| formula | space group | system | method | remark | result | experimental value |
|---|---|---|---|---|---|---|
| triclinic ordered ZnGe0.5Si0.5Sb1.5As0.5 | P1 | - | DFT-PBEsol | - | bulk modulus 58 GPa | - |
| Na2CdTe2 | P3m1 | - | BLYP | doubtful: it includes the strain energy of another functional's geometry | energy of formation -0.84 eV per atom | - |
| PtNi2Ge3 | P4/mmm | - | hybrid DFT (HSE06) | - | volume 13.6 Å³ per atom | - |
| BaCdAu2Ga | I-4m2 | - | r²SCAN+D3(BJ)-ATM+SOC | - | volume 24.1 Å³ per atom | - |
| monoclinic Ba3In2As4 | C2/m | - | PET-MAD-S 1.6 (machine-learned potential) | - | volume 31.7 Å³ per atom | - |
| chalcopyrite CGSe | I-42d | -0.5% biaxial strain in the (100) plane | HISS | without LO-TO splitting | top optical phonon 259 cm⁻¹ | unstrained CuGaSe2 (chalcopyrite, I-42d): highest zone-centre phonon = 273 cm⁻¹ (single crystal, E mode, Raman) |
| trigonal SrH2CdO2Cl2 | P3m1 | - | DFT-PBEsol | - | bulk modulus 44 GPa | - |
| monoclinic YGaSi2O7 | C2 | - | DFT (r2SCAN) | - | bulk modulus 162 GPa | - |
| rhombohedral BeZn4S3Se2 | R3m | - | hybrid DFT (HSE06) | - | calculated smallest direct gap 2.795 eV; hole mass (harmonic mean over directions) 0.429 m_e | - |
| tetragonal diindium pentatelluride | I4/m | -4.5% biaxial strain in the (001) plane | DFT (LDA) | - | volume 30.5 Å³ per atom | unstrained In2Te5 (C2/c): volume = 35.19 Å³/atom (diffraction) |
| tetragonal Ag2LuGaSe4 | I-4 | - | PET-MAD-S 1.6 (machine-learned potential) | - | bulk modulus 50 GPa | - |
| hcp aluminium | - | - | hybrid DFT (HSE06) | without LO-TO splitting | top optical phonon 308 cm⁻¹ | - |
| trigonal MgPbSe2 | P-3m1 | - | SCAN | - | mean electron mass 0.27 electron masses | - |
| orthorhombic SrScInO4 | Cmc21 | - | DFT-PBEsol | - | mean electronic relative permittivity 4.614; long-wavelength refractive index (mean over directions) 2.148 | - |
| tetragonal MgAg2TiS4 | I-42m | - | hybrid DFT (HSE06) | - | calculated band gap 2.17 eV | - |
| tetragonal YTaAl | P4/nmm | - | DFT (r2SCAN) | - | density 7.268 g/cm³; mean distance to the nearest neighbour 2.878 Å; lattice constant a 4.091 Å; lattice constant c 8.103 Å; mean distance from the Ta site to its 8 nearest neighbours 2.853 Å | - |